Relaxed structures from a DFT study of Be on In's site in InN (P63mc)

They can include metastable forms and reference structures, such as a clean host or a free molecule. Learned potentials proposed many of the starting structures, and made any amorphous part.

A periodic cell (BeIn35N36, charge -1), relaxed in DD-RSH-CAM:
72
Lattice="10.6423 0 0 5.3212 9.2165 0 0 0 11.4437" pbc="T T T"
Be 10.638 2.049 0.02
N 10.642 2.044 1.882
N 3.55 2.049 2.155
N 7.096 2.048 2.154
N 5.324 5.118 2.169
N 8.87 5.115 2.153
N 12.42 5.116 2.154
N 7.095 8.189 2.152
N 10.644 8.189 2.165
N 14.193 8.188 2.153
In 1.72 1.054 2.748
In 10.645 4.029 2.749
In 5.323 1.027 2.839
In 8.923 1.052 2.751
In 7.103 4.092 2.849
In 5.324 7.173 2.848
In 8.865 7.163 2.838
In 12.422 7.163 2.839
In 3.545 4.092 2.85
N 1.772 1.034 4.955
N 5.33 1.032 5.025
N 8.888 1.034 4.957
N 3.552 4.097 5.031
N 7.109 4.096 5.03
N 10.651 4.086 4.956
N 5.33 7.178 5.029
N 8.874 7.169 5.024
N 12.428 7.169 5.024
In 3.535 2.039 5.71
In 7.124 2.038 5.71
In 10.65 2.051 5.687
In 5.33 5.125 5.71
In 8.899 5.113 5.71
In 12.402 5.112 5.709
In 7.104 8.221 5.708
In 10.651 8.196 5.712
In 14.197 8.221 5.709
N 10.644 2.044 7.838
N 3.529 2.033 7.896
N 7.119 2.032 7.896
N 5.324 5.119 7.881
N 8.893 5.105 7.896
N 12.397 5.105 7.895
N 7.098 8.215 7.895
N 10.644 8.19 7.886
N 14.191 8.215 7.895
In 5.324 1.025 8.583
In 3.546 4.092 8.57
In 7.102 4.091 8.57
In 5.323 7.173 8.57
In 8.867 7.164 8.583
In 12.421 7.164 8.582
In 8.918 1.049 8.662
In 1.728 1.05 8.662
In 10.646 4.037 8.662
N 3.562 4.103 10.739
N 7.103 4.102 10.739
N 5.332 7.171 10.739
N 5.329 1.042 10.757
N 9.076 1.145 10.838
N 1.582 1.153 10.836
N 10.657 3.858 10.837
N 8.866 7.165 10.758
N 12.437 7.163 10.757
In 7.176 2.05 11.422
In 3.481 2.052 11.422
In 5.333 5.127 11.433
In 8.92 5.06 11.42
In 12.386 5.059 11.421
In 10.651 8.196 11.43
In 7.07 8.266 11.42
In 14.232 8.262 11.421
